DFT results

- L12 Ag3In: CHGNet 0.3.0 (machine-learned potential) (remark: without LO-TO splitting) highest phonon wavenumber at q = 0 (without LO–TO splitting) 105 1/cm
- ZrSiO4 [I-4m2]: r2SCAN+rVV10 hole effective mass m_h* harmonically averaged over directions 4.401 mₑ, arithmetic mean of the Voigt and Reuss shear moduli 63.07 GPa, Young's modulus (Voigt–Reuss–Hill average) 172.2 GPa, single-crystal elastic constant C11 334.7 GPa, single-crystal elastic constant C12 132.8 GPa [experiment: ZrSiO4 (zircon, I41/amd): shear modulus 109 GPa (single crystal, 298 K, isotropic average, nonmetamict), Young's modulus 165 GPa (ceramic, 298 K)]
- trigonal Rh3Co7 [No. 156], under biaxial strain of +2% in the (0001) plane: LDA theoretical bandgap energy 0.00 eV
- tetragonal ordered LaScSn0.5Si0.5 [No. 107]: RPBE+SOC D(E) averaged from about 0.2 eV below to about 0.2 eV above E_F 1.339 states/eV per atom
- NaCoO2 [Pmmn]: LDA+U (remark: doubtful: it includes the strain energy of another functional's geometry) energy per atom referenced to the R-3m structure 248.0 meV atom⁻¹
- orthorhombic ordered Hf0.75Ti0.25Si2 [No. 21], under biaxial strain of +1% in the (001) plane: PBE maximum first-shell bond length around hafnium 3.341 Å, out-of-plane strain ε_⊥ for the (001) orientation -0.328 %
- monoclinic Bi4PO4Cl [No. 12]: PBEsol arithmetic mean of the Voigt and Reuss shear moduli 33.83 GPa, Young's modulus (Voigt–Reuss–Hill average) 87.07 GPa
- trigonal PtCu2 [No. 164], same cell size and shape as PtNi2: PBE D(E) averaged from about 0.2 eV below to about 0.2 eV above E_F 0.354 states/eV per atom, average Fermi velocity 8.309 10⁵ m/s
- trigonal SnSi5C6 [No. 156], uniaxial strain ∥ [0001]: -1%: PBE theoretical minimum direct energy gap 2.556 eV
- rhombohedral cadmium carbonate [No. 167], same cell size and shape as MnCO3: PBE arithmetic mean of the Voigt and Reuss shear moduli 35.90 GPa, Young's modulus (Voigt–Reuss–Hill average) 100.4 GPa, single-crystal elastic constant C11 269.9 GPa, single-crystal elastic constant C12 167.5 GPa, single-crystal elastic constant C13 145.5 GPa
- fluorite-type magnesium fluoride: PBEsol cell volume per atom 10.0 A^3/atom [experiment: MgF2 (P42/mnm): volume 10.88 Å³/atom (diffraction)]
- hexagonal ordered W0.5Mo0.5Se2 [No. 187], uniaxial strain ∥ [0001]: -2.25%: CHGNet 0.3.0+D3(BJ) (machine-learned potential) strain energy 1.780 meV atom⁻¹, uniaxial stress (tension positive) -1.370 GPa
- cubic Sr2CrHfO6 [No. 225]: PBEsol cell volume per atom 12.2 A^3/atom
- rhombohedral Co6Cu [No. 166], +2% (0001) biaxial strain, out-of-plane dimension fixed: PBEsol D(E) averaged from about 0.2 eV below to about 0.2 eV above E_F 0.991 states/eV per atom, spin polarisation in the vicinity of the Fermi level -67.95 %, maximum local spin moment 1.694 μ_B, strain energy 14.23 meV atom⁻¹, avg. in-plane stress (+ = tension) 10.01 GPa
- ordered HfPtSe1.5S2.5, two-dimensional crystal, both in-plane lattice constants changed by +1.5%: AM05 E_vac − E_CBM 4.68 eV
- ilmenite-type manganese metagermanate, pressurized to 20 GPa: LDA CBM effective mass 0.35 mₑ